## LiBO2 (space group C2/c)
r²SCAN+rVV10 results
bulk modulus: 74 GPa

## AgI (space group Fm-3m)
HSE06+D3 results
volume: 27.1 Å³/atom
experiment: AgI (P6mm): volume 34.45 Å³/atom (diffraction)